Calculated properties

| Crystal | Symmetry | Case | Method | Remark | Result | experiment |
|---|---|---|---|---|---|---|
| tetragonal SnCdBa$_2$H$_8$ | P4mm, No. 99 | under biaxial strain of -1% in the (001) plane | PBE+D3(BJ) | - | cell volume per atom 14.4 Å³ per atom | - |
| Na2LaYO4 | C2/m | -2% uniaxial strain along [100] | r²SCAN | doubtful | effective mass of electrons 1.10 m0 | - |
| delta′-niobium nitride | P6$_3$/mmc, No. 194 | uniaxial strain ∥ [0001]: +1% | PET-OMAD-S (machine-learned potential) | - | cell volume per atom 10.5 Å³ per atom | unstrained NbN (P63/mmc): volume = 10.55 Å³/atom (diffraction) |
| B1 scandium nitride | - | - | GGA-PBEsol | - | electronic density of states near the Fermi level (within about 0.2 eV) 0.029 states/eV per atom; Voigt–Reuss–Hill shear modulus 169.4 GPa; modulus of elasticity (Hill average) 402.4 GPa; elastic modulus C$_{11}$ 433.6 GPa; elastic modulus C$_{12}$ 105.2 GPa; elastic modulus C$_{44}$ 173.0 GPa | - |
| rutile GeO2 | P42/mnm | +1.5% uniaxial strain along [110], other dimensions held | rigid-ion Morse (force field) | - | energy difference ΔE with respect to the unstrained lattice 3.142 meV per atom; axial stress under uniaxial loading (tensile positive) 6.966 GPa | - |
| cubic Ga$_4$CdZnO$_8$ | F$\bar{4}$3m, No. 216 | under biaxial strain of -3% in the (001) plane | GLLB-SC | - | calculated smallest direct gap 3.965 eV | - |
| AgP2 | P21/c | - | PBE+D4 | - | E$_{form}$ -0.04 eV atom⁻¹ | formation enthalpy = -43.3 kJ/mol, or -0.15 eV/atom (298.15 K) |
| MoReS2Se2 | P-6m2 | -0.75% uniaxial strain along [11-20] | optB88-vdW | - | electronic density of states near the Fermi level (within about 0.2 eV) 0.459 states/eV per atom; energy difference ΔE with respect to the unstrained lattice 0.343 meV per atom; axial stress under uniaxial loading (tensile positive) -1.118 GPa | - |
| tetragonal Bi$_2$GdO$_4$Br | P4/mmm, No. 123 | - | PW91 | - | largest on-site spin moment 6.920 μB | - |
| rhombohedral ScSb$_3$STe$_5$ | R3m, No. 160 | - | MACE-MPA-0+D3(BJ) (machine-learned potential) | - | bulk modulus B$_0$ 36 GPa | - |
| Ru4N | Pm-3m | - | r2SCAN+rVV10 | - | electronic density of states near the Fermi level (within about 0.2 eV) 1.033 states/eV per atom | - |
| GaTaC2 | P63mc | on the lattice of GaVC2 | PET-OMat-S+D3(BJ) (machine-learned potential) | without LO-TO splitting | maximum zone-center phonon frequency (no LO-TO splitting) 866 cm^-1 | - |
| tetragonal ordered Sc$_{0.6}$Ga$_{0.4}$N | I4/mmm, No. 139 | - | optB86b-vdW | - | E$_{form}$ -1.36 eV atom⁻¹ | - |
| monoclinic Cu$_2$PtAl | P2/m, No. 10 | - | GGA-PBE | - | softest optical mode frequency at q = 0 (negative if unstable) 63.65 cm^-1 | - |
| tetragonal SnHfO$_4$ | P$\bar{4}$m2, No. 115 | - | r2SCAN0 | - | calculated energy gap 4.29 eV | - |
| tetragonal PbSi$_9$ | I$\bar{4}$, No. 82 | - | GFN1-xTB (tight binding) | - | Voigt–Reuss–Hill shear modulus 39.97 GPa; modulus of elasticity (Hill average) 102.2 GPa; elastic modulus C$_{11}$ 121.8 GPa; elastic modulus C$_{12}$ 49.33 GPa; elastic modulus C$_{13}$ 57.60 GPa | - |
| RbCl | Fm-3m | on the lattice of RbBr | HSE06@PBE | - | calculated energy gap 5.92 eV | unstrained RbCl (Fm-3m): band gap = 8.3 eV |
| orthorhombic VGaSe$_4$ | Cmmm, No. 65 | - | GGA-PBEsol | - | cell volume per atom 21.5 Å³ per atom | - |
| RbKCr2F8 | Pmmn | - | PBE+U | - | largest on-site spin moment 2.900 μB | - |
| CuO | Fm-3m | - | rev-vdW-DF2 | - | cell volume per atom 9.4 Å³ per atom | CuO (C2/c): volume = 10.11 Å³/atom (diffraction) |
| tetragonal Ni$_4$TmAs$_2$ | P4$_2$/mnm, No. 136 | - | GGA-PBE | - | unit cell dimension a 7.189 Å; c-axis lattice parameter 3.774 Å | - |
| rhombohedral Zn$_3$Cd$_2$S$_4$Se | R3m, No. 160 | - | SCAN | - | effective mass of electrons 0.16 m0 | - |
| orthorhombic ordered Sc$_{0.8}$In$_{0.2}$N | Immm, No. 71 | (010) biaxial strain, ε$_∥$ = +1.6%, ε$_⊥$ = 0 | GGA-PBE | - | calculated energy gap 0.57 eV | - |
| TiWRuAl2 | I4mm | -1% uniaxial strain along [100] | GGA-PBEsol | - | electronic density of states near the Fermi level (within about 0.2 eV) 0.726 states/eV per atom; axial stress under uniaxial loading (tensile positive) -0.938 GPa | - |
| rhombohedral ordered AlP$_{0.5}$Sb$_{0.5}$ | R3m, No. 160 | - | GGA-PBEsol | doubtful | effective mass of electrons 0.16 m0 | - |
| Hg2AsI | R3m | - | GGA-PBEsol | - | E$_{form}$ -0.13 eV atom⁻¹ | - |
| rhombohedral BaTiO3 | R3m | +1.6% biaxial strain in the (10-10) plane, other dimensions held | GGA-PBE | - | softest optical mode frequency at q = 0 (negative if unstable) 141.1 cm^-1 | - |
| Mg4TeO7 | F-43m | -3.6% biaxial strain in the (001) plane, other dimensions held | LAK | - | calculated smallest direct gap 2.054 eV | - |
| orthorhombic Ni$_3$Co$_2$Si$_{10}$ | Immm, No. 71 | uniaxial strain ∥ [010]: +0.8% | GGA-PBEsol | - | cell volume per atom 12.7 Å³ per atom | - |
| tetragonal Al$_4$CuPt | P4/mmm, No. 123 | under an applied pressure of 2.5 GPa | PET-OMat-S (machine-learned potential) | - | cell volume per atom 16.7 Å³ per atom | - |
| CsCl-type ZnAu | - | - | GGA-PBEsol | - | bulk modulus B$_0$ 147 GPa | bulk modulus = 138.4 GPa (single crystal, from measured elastic constants) |
| Fe3CoNi8 | P2/m | +1.5% biaxial strain in the (010) plane | LDA | - | maximum first-shell Ni–neighbour separation r$_{max}$ 2.491 Å; strain perpendicular to the (010) plane -1.751 % | - |